Calculated properties

DFT-PBEsol predicts that face-centered cubic Pd(001) (13.6 Å thick) has an average distance from each atom to its closest neighbor of 2.726 Å, a film thickness t from the outermost nuclear positions of 11.55 Å and a minimum distance between any two atoms of 2.717 Å.
PBE+D3(BJ) predicts that a freestanding sheet of NiPS3 in C2/m (thickness 1 layer) (remark: not the ground state) has an E_f of -0.3 eV per atom.
PET-OMat-S+D3(BJ) (machine-learned potential) predicts that Bi2Se3 in C2/m has a mean atomic volume of 28 Å3/atom. In the lab, Bi2Se3 (R-3m) shows a volume of 28.38 Å³/atom (diffraction).
DFT-PBE gives β-Ge3N4(0001) (7.7 Å thick) a VBM depth below vacuum of 6.0 eV.
DFT-r2SCAN predicts that LuB2C2 in P4/mbm has an elastic constant C33 of 247.1 GPa, an elastic constant C44 of 88.71 GPa, a Poisson's ratio (Voigt–Reuss–Hill average) of 0.224, an isotropic aggregate V_P of 6.958 km s⁻¹, a v_t (polycrystal) of 4.149 km s⁻¹ and a Debye characteristic temperature from elastic data of 641.4 K.
DFT-PBE predicts that a (110) slab of TiTaNbC3 (titanium tantalum niobium carbide) in I4mm (4.4 Å thick) (remark: doubtful: it includes the strain energy of another functional's geometry) has a surface energy of 1.8 J m⁻².
PBE+D3(BJ) predicts that P on the Se site (site 3 of 4) in HfZr2S2Se4 in P3m1 (1 of 16 replaced) has a unit-cell edge length a of 3.689 Å, a unit cell dimension c of 17.57 Å, an average distance from the dopant site to its 3 nearest neighbors of 2.563 Å and a relative change in mean atomic volume of -1.906 %.
DFT-r2SCAN gives Hg on the In site in delafossite CuInO2 (1 of 7 replaced) a total magnetization of the cell of 1 Bohr magnetons and a maximum atom-resolved spin moment of 0.126 Bohr magnetons.
PBE+D3 predicts that In2AlSb2As in P3m1 (remark: doubtful: it includes the strain energy of another functional's geometry) has an E_f of -0.2 eV per atom.
r2SCAN+D3(BJ) gives Al on the Zn site in ZnSn3O4 (zinc tin oxide) in I4mm (1 of 4 replaced) a unit-cell edge length a of 5.323 Å, a unit cell dimension c of 9.288 Å, an average distance from the dopant site to its 4 nearest neighbors of 1.808 Å and a relative change in mean atomic volume of -1.614 %.
DFT-r2SCAN gives a (11-20) slab of NaLuS2 (sodium lutetium sulfide) in R-3m (3.9 Å thick) an average distance from each atom to its closest neighbor of 2.575 Å, a film thickness t from the outermost nuclear positions of 2.187 Å and a minimum distance between any two atoms of 2.513 Å.
PET-OMAD-S (machine-learned potential) gives Ge on the Si site in Pt2Si (platinum silicide) in I4/mmm (1 of 8 replaced) (remark: doubtful) a ΔE_sub of 1.1 eV.
DFT-PBE gives the (11-20) surface of CdAl2HfO6 in P-3m1 (5.1 Å film) a VBM depth below vacuum of 5.7 eV.
WC gives Sb on the As site in alpha-Rh2As (25% Sb substitution) a density of states within about 0.4 eV of the Fermi energy of 0.438 states/eV per atom.
mBJ gives a neutral Fe vacancy defect in FeAs2 (iron arsenide) in Pnnm (24-atom simulation cell) a theoretical occupied-unoccupied gap of 0.085 eV.
mBJ predicts that BaSr2ZrTi2O9 in P-3m1 has a theoretical bandgap energy of 3.2 eV.